Task: estimate the r²SCAN+rVV10 result for CoSbTe (space group P2/m, #10).
Answer: largest local moment 0.54 μB, net magnetization 0.04 T, unsigned degree of spin polarisation at E$_F$ 48 % and ferromagnetic stabilization energy relative to the lowest competing magnetic order 11 meV per magnetic atom

Task: estimate the DFT (r2SCAN) result for Ta$_3$GaN (space group Pm$\bar{3}$m, #221).
Answer: largest local moment 0.06 μB, net magnetization 0.07 T and unsigned degree of spin polarisation at E$_F$ 19 %

Task: estimate the DFT (r2SCAN) result for TmNi4Cd (space group No. 216) (remark: 4f moments left out).
Answer: largest local moment 0.22 μB, net magnetization 0.10 T, unsigned degree of spin polarisation at E$_F$ 26 % and ferromagnetic stabilization energy relative to the lowest competing magnetic order 6 meV per magnetic atom

Task: estimate the DFT (r2SCAN) result for TiMn2B4 (space group Immm).
Answer: largest local moment 2.36 μB, net magnetization 0.90 T, unsigned degree of spin polarisation at E$_F$ 2 % and ferromagnetic stabilization energy relative to the lowest competing magnetic order 25 meV per magnetic atom

Task: estimate the r²SCAN+U result for Sr2CoWO6 (space group C2/m).
Answer: largest local moment 2.62 μB, net magnetization 0.00 T and ferromagnetic stabilization energy relative to the lowest competing magnetic order -9 meV per magnetic atom
Measurements on Sr2CoWO6 (P21/c) find an ordered moment of 2.35 μB (powder, for Co, 4 K, neutron diffraction).

Task: estimate the DFT (r2SCAN) result for Hf$_4$CN (space group P$\bar{3}$m1, #164) (remark: the magnetic order is undecided).
Answer: largest local moment 0.04 μB, net magnetization 0.07 T and unsigned degree of spin polarisation at E$_F$ 1 %

Task: estimate the DFT (r2SCAN) result for Cu$_2$MnTe$_3$ (space group Imm2, #44).
Answer: largest local moment 4.09 μB, net magnetization 0.25 T, unsigned degree of spin polarisation at E$_F$ 44 % and ferromagnetic stabilization energy relative to the lowest competing magnetic order 25 meV per magnetic atom

Task: estimate the DFT (r2SCAN) result for NbMn$_3$Ni$_{12}$ (space group P4/mmm, #123) (remark: the magnetic order is undecided).
Answer: largest local moment 3.64 μB, net magnetization 0.00 T, unsigned degree of spin polarisation at E$_F$ 0.00 % and ferromagnetic stabilization energy relative to the lowest competing magnetic order 0.0 meV per magnetic atom

Q: What does DFT (r2SCAN) give for CeZr2Pb (space group Cmcm) (remark: the magnetic order is undecided)?
A: The largest local moment is 1.14 μB, the net magnetization is 0.14 T and the unsigned degree of spin polarisation at E$_F$ is 25 %.

Q: What does r²SCAN+U give for Bi3FeMo2O12 (space group C2/c)?
A: The largest local moment is 3.85 μB, the net magnetization is 0.00 T and the ferromagnetic stabilization energy relative to the lowest competing magnetic order is -4 meV per magnetic atom.

Q: What does DFT (r2SCAN) give for BiNiSe (space group P2$_1$3, #198) (remark: the magnetic order is undecided)?
A: The largest local moment is 0.14 μB, the net magnetization is 0.03 T, the unsigned degree of spin polarisation at E$_F$ is 32 % and the ferromagnetic stabilization energy relative to the lowest competing magnetic order is 0.0 meV per magnetic atom.

Task: estimate the DFT (r2SCAN) result for VCo7 (space group Fm-3m).
Answer: largest local moment 2.07 μB, net magnetization 1.29 T and unsigned degree of spin polarisation at E$_F$ 76 %

Q: What does r²SCAN+U give for LuCu$_6$O$_8$I (space group Fm$\bar{3}$m, #225)?
A: The largest local moment is 0.52 μB, the net magnetization is 0.24 T, the unsigned degree of spin polarisation at E$_F$ is 100 % and the ferromagnetic stabilization energy relative to the lowest competing magnetic order is 10 meV per magnetic atom.

Task: estimate the r²SCAN+U result for SrMn$_2$O(PO$_4$)$_2$ (space group C2, #5) (remark: the magnetic order is undecided).
Answer: largest local moment 3.26 μB, net magnetization 0.53 T and ferromagnetic stabilization energy relative to the lowest competing magnetic order 0.0 meV per magnetic atom

Task: estimate the r²SCAN+U result for Li$_2$BaMnV$_2$O$_8$ (space group P$\bar{3}$, #147) (remark: the magnetic order is undecided).
Answer: largest local moment 4.22 μB, net magnetization 0.00 T and ferromagnetic stabilization energy relative to the lowest competing magnetic order 0.0 meV per magnetic atom

Q: What does DFT (r2SCAN) give for Mn$_2$In$_2$Ge (space group P$\bar{3}$m1, #164)?
A: The largest local moment is 3.66 μB, the net magnetization is 0.00 T, the unsigned degree of spin polarisation at E$_F$ is 0.00 % and the ferromagnetic stabilization energy relative to the lowest competing magnetic order is -108 meV per magnetic atom.

Q: What does DFT (r2SCAN) give for Co$_3$Ni$_4$ (space group I4/mmm, #139)?
A: The largest local moment is 1.99 μB, the net magnetization is 1.30 T, the unsigned degree of spin polarisation at E$_F$ is 68 % and the ferromagnetic stabilization energy relative to the lowest competing magnetic order is 43 meV per magnetic atom.

Task: estimate the DFT (r2SCAN) result for Fe5Ir4 (space group I4/mmm).
Answer: largest local moment 3.11 μB, net magnetization 0.00 T, unsigned degree of spin polarisation at E$_F$ 0.00 % and ferromagnetic stabilization energy relative to the lowest competing magnetic order -35 meV per magnetic atom

Task: estimate the DFT (r2SCAN) result for FeSiB (space group Cmcm, #63).
Answer: largest local moment 2.49 μB, net magnetization 0.97 T, unsigned degree of spin polarisation at E$_F$ 29 % and ferromagnetic stabilization energy relative to the lowest competing magnetic order 85 meV per magnetic atom

Task: estimate the DFT (r2SCAN) result for Fe$_2$Co$_4$GaSi (space group R$\bar{3}$m, #166).
Answer: largest local moment 3.01 μB, net magnetization 1.44 T, unsigned degree of spin polarisation at E$_F$ 100 % and ferromagnetic stabilization energy relative to the lowest competing magnetic order 181 meV per magnetic atom

Task: estimate the DFT (r2SCAN) result for Cs$_2$Rb$_4$O (space group I4/mmm, #139) (remark: the magnetic order is undecided).
Answer: largest local moment 0.02 μB, net magnetization 0.01 T and unsigned degree of spin polarisation at E$_F$ 3 %

Task: estimate the DFT (r2SCAN) result for V6Cr5Ru (space group Immm).
Answer: largest local moment 1.71 μB, net magnetization 0.19 T and unsigned degree of spin polarisation at E$_F$ 64 %

Task: estimate the r²SCAN+U result for stoiberite (Cu$_5$V$_2$O$_{10}$).
Answer: largest local moment 0.65 μB, net magnetization 0.00 T and ferromagnetic stabilization energy relative to the lowest competing magnetic order -16 meV per magnetic atom

Q: What does DFT (r2SCAN) give for Gd$_3$AuO$_6$ (space group P$\bar{1}$, #2)?
A: The largest local moment is 6.86 μB, the net magnetization is 0.00 T and the ferromagnetic stabilization energy relative to the lowest competing magnetic order is -4 meV per magnetic atom.

Task: estimate the DFT (r2SCAN) result for Mn$_3$Al$_4$ (space group Immm, #71) (remark: the magnetic order is undecided).
Answer: largest local moment 3.38 μB, net magnetization 0.00 T, unsigned degree of spin polarisation at E$_F$ 0.00 % and ferromagnetic stabilization energy relative to the lowest competing magnetic order -95 meV per magnetic atom

Task: estimate the DFT (r2SCAN) result for Ni$_3$Pd$_4$ (space group C2/m, #12).
Answer: largest local moment 1.06 μB, net magnetization 0.49 T, unsigned degree of spin polarisation at E$_F$ 73 % and ferromagnetic stabilization energy relative to the lowest competing magnetic order 41 meV per magnetic atom

Task: estimate the r²SCAN+U result for SrLaMnSbO$_6$ (space group Pc, #7).
Answer: largest local moment 4.21 μB, net magnetization 0.00 T and ferromagnetic stabilization energy relative to the lowest competing magnetic order -14 meV per magnetic atom

Task: estimate the r²SCAN+U+rVV10 result for Sr$_2$Fe$_2$O$_5$ (space group Ima2, #46).
Answer: largest local moment 3.89 μB, net magnetization 0.00 T and ferromagnetic stabilization energy relative to the lowest competing magnetic order -242 meV per magnetic atom
In the lab, Sr2Fe2O5 (Pnma) shows an ordered moment of 4.5 μB (for Fe, 77 K).

Q: What does r²SCAN+U give for Fe$_{12}$O$_{13}$ (space group P$\bar{1}$, #2)?
A: The largest local moment is 3.90 μB, the net magnetization is 0.00 T and the ferromagnetic stabilization energy relative to the lowest competing magnetic order is -45 meV per magnetic atom.

Q: What does r²SCAN+U give for Ni18MnO20 (space group I4/mmm)?
A: The largest local moment is 2.66 μB, the net magnetization is 0.10 T and the ferromagnetic stabilization energy relative to the lowest competing magnetic order is -99 meV per magnetic atom.

Q: What does DFT (r2SCAN) give for La$_4$SiO$_2$ (space group R$\bar{3}$m, #166) (remark: the magnetic order is undecided)?
A: The largest local moment is 0.10 μB, the net magnetization is 0.07 T and the unsigned degree of spin polarisation at E$_F$ is 2 %.

Task: estimate the r²SCAN+U result for LaCu3Cr4O12 (space group Im-3).
Answer: largest local moment 2.24 μB, net magnetization 0.00 T and ferromagnetic stabilization energy relative to the lowest competing magnetic order -111 meV per magnetic atom
In the lab, it shows an ordered moment of 1.6 μB (for Cr, 5 K, neutron powder diffraction).